First-principles data

Task: estimate the PBE0@PBE result for zinc-blende AlP [F-43m].
Answer: calculated minimum direct band gap 4.959 eV
In experiments on it, the smallest direct gap is 3.6 eV (298 K).

Q: What does r2SCAN+D3(BJ)-ATM give for yttrium orthoniobate [P4̄m2]?
A: The calculated minimum direct band gap is 2.521 eV.
As measured, YNbO4 (C2/c) has a band gap of 4.1 eV.

Q: What does HSE06@PBE give for Zr₂N₂O [I4/mmm] (at 4.5 GPa)?
A: The calculated minimum direct band gap is 3.342 eV.

Task: estimate the DFT (LDA) result for SnMgO₂ [P4mm].
Answer: calculated minimum direct band gap 1.710 eV

Task: estimate the PBE0@PBE result for cubic barium zirconium oxide (+2.4% biaxial strain in the (110) plane, other dimensions held).
Answer: calculated minimum direct band gap 5.732 eV
In experiments on unstrained BaZrO3 (cubic perovskite, Pm-3m), the smallest direct gap is 5.3 eV (Gamma-Gamma).

Q: What does HSE06@PBE give for barium hexafluorostannate [R3̄]?
A: The calculated minimum direct band gap is 7.965 eV.

Q: What does DFT-HSE06 give for AlScAg₂O₄ [P3̄m1]?
A: The calculated minimum direct band gap is 3.796 eV.

Q: What does PBE+D3 give for GeSiO4 [C2221]?
A: The calculated minimum direct band gap is 4.436 eV.

Task: estimate the revPBE result for Ta₂AlLaO₈ [C2] (+2% biaxial strain in the (100) plane).
Answer: calculated minimum direct band gap 3.622 eV

Task: estimate the DFT-HSE06 result for GeSi₅ [C2/m] (+2% uniaxial strain along [010], other dimensions held).
Answer: calculated minimum direct band gap 1.306 eV

Q: What does DFT-HSE06 give for ordered Sc₀.₅Al₀.₅N [P3m1]?
A: The calculated minimum direct band gap is 4.517 eV.

Q: What does HSEsol give for a sheet of ZrS2?
A: The calculated minimum direct band gap is 2.558 eV.

Task: estimate the DFT (LDA) result for ordered Ge₂.₅Si₀.₅N₄ [Pm] (-0.5% uniaxial strain along [010]).
Answer: calculated minimum direct band gap 2.591 eV

Q: What does DFT-HSE06 give for ordered Hg₀.₅Zn₀.₅Se [P3m1] (at 4.5 GPa)?
A: The calculated minimum direct band gap is 0.722 eV.

Task: estimate the GW (G0W0 from PBEsol) result for HgTe [P3221].
Answer: calculated minimum direct band gap 1.208 eV
In the lab, HgTe (F-43m) shows a band gap of 0 eV (a semimetal, at an unstated temperature).

Q: What does PBE0@PBE give for Ge3Si3N8 [P-6] (+1.5% biaxial strain in the (0001) plane)?
A: The calculated minimum direct band gap is 5.145 eV.

Q: What does DFT-r2SCAN give for AlIn₂P₂Sb [Imm2] (+1% uniaxial strain along [001])?
A: The calculated minimum direct band gap is 0.646 eV.

Q: What does BLYP+D3(BJ) give for MgBa₂Br₆ [P3̄m1]?
A: The calculated minimum direct band gap is 3.411 eV.

Task: estimate the HSE06@PBE result for AlB₂N₃ [Cm].
Answer: calculated minimum direct band gap 4.631 eV

Q: What does PBEsol+D3(BJ) give for 4H-zinc(II) sulfide?
A: The calculated minimum direct band gap is 1.911 eV.
Experimentally, it has a band gap of 3.85 eV (4H).

Task: estimate the DFT-PBEsol result for Sc₅InYN₇ [Cm] (-1% biaxial strain in the (001) plane).
Answer: calculated minimum direct band gap 0.947 eV

Task: estimate the DFT-HSE06 result for Ag2LiScCl6 [Fm-3m].
Answer: calculated minimum direct band gap 2.982 eV

Q: What does DFT-r2SCAN give for ordered Mg₀.₇₅Zn₀.₂₅O [Pm3̄m] (+2.4% shear strain between [001] and [110])?
A: The calculated minimum direct band gap is 4.217 eV.

Task: estimate the DFT-PBE result for AgKBrI [R3m].
Answer: calculated minimum direct band gap 2.209 eV

Task: estimate the DFT-r2SCAN result for rutile HfO2 [P42/mnm].
Answer: calculated minimum direct band gap 4.546 eV
When HfO2 (monoclinic, P21/c) is measured, the smallest direct gap is 5.61 eV (powder, 300 K, diffuse reflectance).

Q: What does r2SCANh give for Bi4AsO4I [C2/m] (+1.5% uniaxial strain along [001], other dimensions held)?
A: The calculated minimum direct band gap is 1.060 eV.

Task: estimate the RPBE result for SrIn2P2 [P63/mmc] (remark: doubtful: the gap is so narrow that the bands may be crossed or inverted).
Answer: calculated minimum direct band gap 0.120 eV

Task: estimate the HSE06@PBE result for zirconium orthogermanate [R3̄m] (+1.2% shear strain between [1-100] and [0001]).
Answer: calculated minimum direct band gap 6.274 eV

Q: What does DFT-HSE06 give for Li4TiO4 [Cmcm]?
A: The calculated minimum direct band gap is 6.517 eV.

Task: estimate the DFT (LDA) result for CdCs₂Se₂O₆ [R3̄m].
Answer: calculated minimum direct band gap 4.044 eV

Q: What does rVV10 give for ordered W₀.₂₅Mo₀.₇₅Te₂ [P6̄m2]?
A: The calculated minimum direct band gap is 0.857 eV.

Task: estimate the DFT (LDA) result for CdPbSeTe [R3m].
Answer: calculated minimum direct band gap 0.944 eV